Computed values

HSE06@PBE predicts that Zn3CdMg2Te6 [P3m1] has a theoretical direct gap Eg,dir of 1.848 eV.
WC predicts that ScAlO3 [I4/mcm] has a theoretical direct gap Eg,dir of 2.723 eV.
PBEsol predicts that rock-salt YN [Fm-3m] (remark: doubtful: the gap is so narrow that the bands may be crossed or inverted) has a theoretical direct gap Eg,dir of 0.450 eV. In the lab, YN (Fm-3m) shows a smallest direct gap of 1.45 eV (powder, optical absorption edge).
HSE06 gives MgI2 [P42/nmc] a theoretical direct gap Eg,dir of 4.348 eV.
r2SCAN predicts that AlTlSSe [R3m] (+1.5% (0001) biaxial strain) has a theoretical direct gap Eg,dir of 1.672 eV.
HSE06 predicts that ordered ZnS0.5Se0.5 [P3m1] (under 1.5 GPa pressure) has a theoretical direct gap Eg,dir of 2.819 eV.
LDA (VWN) predicts that Mo2Se3Te [P3m1] (+0.75% biaxial strain in the (0001) plane) has a theoretical direct gap Eg,dir of 1.042 eV. In the lab, Mo2Se3Te (alloy, P63/mmc) shows an optical gap of 1.42 eV (1 layer, photoluminescence peak).
HSE06@PBE gives alpha-CsCl [Pm-3m] (under 0.5 GPa pressure) a theoretical direct gap Eg,dir of 6.615 eV. Experiment gives CsCl (Pm-3m) at ambient pressure a band gap of 8.3 eV.
PBE gives PbSi9 [I-4] (applied [110]–[001] shear of +1.8%) a theoretical direct gap Eg,dir of 1.058 eV.
r2SCANh gives InScO3 [P63/mmc] a theoretical direct gap Eg,dir of 3.540 eV.
GW (G0W0@PBE) predicts that RbCl [Fm-3m] (at the lattice parameters of KCl) has a theoretical direct gap Eg,dir of 8.273 eV. Experiment gives unstrained RbCl (NaCl type, Fm-3m) a band gap of 8.2 eV.
PBE+D3 gives Se3As2S11 [P-1] a theoretical direct gap Eg,dir of 0.804 eV.
rev-vdW-DF2 predicts that high quartz (SiO2) (under 5 GPa pressure) has a theoretical direct gap Eg,dir of 5.625 eV. Experiment gives SiO2 (P42/mnm) at ambient pressure an optical gap of 8.75 eV (single crystal, 290 K, optical absorption threshold).
HSE06 gives HfSSe [P3m1] a theoretical direct gap Eg,dir of 2.384 eV.
LDA gives PbTiSr2O6 [Fm-3m] (at the lattice parameters of Ba2TiPbO6) a theoretical direct gap Eg,dir of 1.208 eV.
PBE0@PBE predicts that MgSnCd2O4 [Pmm2] (+1.6% equibiaxial strain in (001), other strain components zero) has a theoretical direct gap Eg,dir of 3.187 eV.